Computed values

| Crystal | Space group | System | Functional | Volume [Å3/atom] | experiment |
|---|---|---|---|---|---|
| Ba3 Br5 Cl1 | Amm2 | - | PBEsol | 32.0 | - |
| Al2 Ga2 Ge1 Sb2 Te1 | C2 | - | MS0 | 28.0 | - |
| Ga1 Mn2 Re1 | Fm3̄m | - | MACE-MPA-0 (machine-learned potential) | 13.1 | - |
| HfZrCu4 | F-43m | - | PBEsol | 14.4 | - |
| Al4 Ge1 O8 | C2/m | +2% uniaxial strain along [100] | PBEsol | 10.1 | - |
| Au1 Cu1 Ga2 O4 | P6̄m2 | at 4 GPa | PBEsol+D3(BJ) | 11.1 | - |
| Hg3 Mg1 Se2 Te2 | Cmm2 | - | GAM | 34.9 | - |
| Al2 In1 Rh1 | I4̄m2 | - | r2SCAN | 16.0 | - |
| Ta2MoNi | P4/mmm | - | HSE06 | 15.4 | - |
| KCs2P | Fm-3m | - | PBEsol | 36.9 | - |
| AgBi3S6 | P-1 | -1.6% uniaxial strain along [010] | PBEsol | 23.9 | - |
| Ruddlesden-Popper Sr2TiO4 | I4/mmm | +0.5% biaxial strain in the (110) plane | rigid-ion Morse (force field) | 13.9 | unstrained Sr2TiO4 (I4/mmm): volume = 13.58 Å³/atom (diffraction) |